HSE06 run on Ag2ScAlO4 (P2/m, #10), 3 + 3 superlattice finished: directionally averaged hole effective mass (harmonic mean) = 1.376 m0
r²SCAN run on B4SbAsP2 (Pm, #6), 1 + 1 superlattice finished: directionally averaged hole effective mass (harmonic mean) = 0.317 m0
HSE06 run on SnO (stannous oxide) (Pbcm, #57) finished: theoretical energy gap = 2.3 eV [experiment: SnO (P4/nmm): band gap = 0.7 eV (indirect, optical absorption)]
r²SCAN run on Fe3Pt (Pmmn, #59) finished: magnetic moment = 2.2 Bohr magnetons per atom [experiment: Fe3Pt (Cu3Au (L1_2) type, ordered, Pm-3m): saturation moment per atom = 2.2 μB (extrapolated to 0 K, magnetization)]
r²SCAN run on Mn2FeCo (C2/m, #12), 2 + 2 superlattice finished: average bond length from Co to its 11 closest atoms = 2.411 Å, average bond length from Fe to its 11 closest atoms = 2.402 Å
PBEsol run on SrEuCa2Mg2P2As2 (Cm, #8), 1 + 1 superlattice finished: density = 3.885 g/cc, mean nearest-neighbour (NN) spacing = 2.720 Å, a-axis lattice constant = 16.24 Å, b lattice parameter = 4.264 Å, cell length c = 7.165 Å, angle between the a and c axes of the conventional cell = 91.05 °
HSE06 run on Cu2Al3 (P-3m1) finished: theoretical energy gap = 0.0 eV
CHGNet 0.3.0 (machine-learned potential) run on wurtzite MgS (P63mc) finished: K_0 = 42 GPa [experiment: MgS (Fm-3m): bulk modulus = 78.9 GPa]
RPA@r2SCAN run on YGaGe2 (P4/mmm) finished: ΔE_f = -0.4 eV atom⁻¹
MACE-MPA-0 (machine-learned potential) run on Mo2C (dimolybdenum carbide) (P-3m1, #164) finished: ΔE_f = -0.1 eV atom⁻¹ [experiment: Mo2C (β, hexagonal, P63/mmc): formation enthalpy = -0.159 eV/atom (298 K)]
GLLB-SC run on Ga4TeSeS2 (P3m1), 1 + 1 superlattice finished: directionally averaged hole effective mass (harmonic mean) = 0.273 m0
PBEsol run on Cr4CoNiB4 (Pmmm, #47), 1 + 1 superlattice finished: D(E) averaged from about 0.4 eV below to about 0.4 eV above E_F = 0.692 states/eV per atom
r²SCAN run on CuAgIn2Te4 (Pm, #6), 1 + 1 superlattice finished: density = 5.843 g/cc, mean nearest-neighbour (NN) spacing = 2.685 Å, a-axis lattice constant = 6.368 Å, b lattice parameter = 4.517 Å, cell length c = 9.005 Å, angle between the a and c axes of the conventional cell = 90.03 °
BEEF-vdW run on fluorite-type copper dialuminide (Fm-3m, #225) finished: ΔE_f = -0.1 eV atom⁻¹ [experiment: CuAl2 (I4/mcm): formation enthalpy = -9.75 kcal/mol (298 K)]
r²SCAN run on WC-type zirconium monotelluride finished: cell volume per atom = 24 Å^3/atom [experiment: volume = 23.68 Å³/atom (diffraction)]
PBEsol run on ZrSnSe2S2 (P-4, #81), 2 + 2 superlattice (remark: doubtful) finished: one-third of the trace of the high-frequency dielectric tensor = 7.203, long-wavelength index of refraction (isotropic average) = 2.684
HSE06@PBE run on ordered Li0.5Na0.5Ta0.5Nb0.5Se3 (Cm, #8), 1 + 1 superlattice finished: theoretical energy gap = 1.8 eV
PBEsol run on purple gold (AuAl2) finished: D(E) averaged from about 0.4 eV below to about 0.4 eV above E_F = 0.299 states/eV per atom
PBEsol run on Li2LaBiSe4 (P2/m) finished: m_e* = 0.34 m0
r²SCAN run on RhCu4 (I4/m, #87) finished: ΔE_f = 0.0 eV atom⁻¹
HSE06 run on ordered Sn0.5Ge0.5SiC (Pmm2, #25), 2 + 2 superlattice (remark: doubtful: it includes the strain energy of another functional's geometry) finished: ΔE_f = 0.5 eV atom⁻¹
PBEsol run on Ta2Nb2Mn3Fe (Pmm2, #25), 2 + 2 superlattice finished: D(E) averaged from about 0.4 eV below to about 0.4 eV above E_F = 0.643 states/eV per atom, near-E_F spin polarization = 27.08 %, maximum local spin moment = 0.838 Bohr magnetons
r²SCAN run on InGa3PNAs2 (Pmm2), 1 + 1 superlattice finished: density = 5.377 g/cc, mean nearest-neighbour (NN) spacing = 2.308 Å, a-axis lattice constant = 3.843 Å, b lattice parameter = 3.846 Å, cell length c = 10.84 Å, average bond length from P to its 4 closest atoms = 2.350 Å
SevenNet-l3i5 (machine-learned potential) run on ordered Sr0.5Ca0.5IrO3 (Amm2, #38), 1 + 1 superlattice finished: θ_D^el = 393.9 K
r²SCAN run on CaCoAuGe2 (I-4m2, #119) finished: cell volume per atom = 18 Å^3/atom
PET-OMat-S (machine-learned potential) run on ZrTa2N (P4/nmm) finished: ΔE_f = -0.9 eV atom⁻¹
PBEsol run on CrB4 (chromium tetraboride) (Pnnm, #58) finished: ΔE_f = -0.4 eV atom⁻¹
PBEsol+DMFT run on HfTiSeTe3 (Pm) finished: maximum long-time d-shell magnetic moment in the paramagnetic phase = 0.109 Bohr magnetons, max. instantaneous d moment = 1.506 Bohr magnetons, effective mass enhancement = 1.116
PBEsol run on ordered Hf0.5Zr0.5TiIr (Imm2, #44), 1 + 1 superlattice finished: cell volume per atom = 17 Å^3/atom
MS-PBEl run on TiNbIr2SiGe (P3m1, #156), 1 + 1 superlattice (remark: doubtful: the cells may differ in a second way, such as a distortion that only some of them made, so their differences needn't come from the stated change) finished: ΔE_f = -0.8 eV atom⁻¹
PBEsol run on KBaSb (P63/mmc, #194) finished: ΔE_f = -0.8 eV atom⁻¹
r2SCAN+D3(BJ) run on TaSeS (R-3m, #166), 4 + 4 superlattice finished: cell volume per atom = 21 Å^3/atom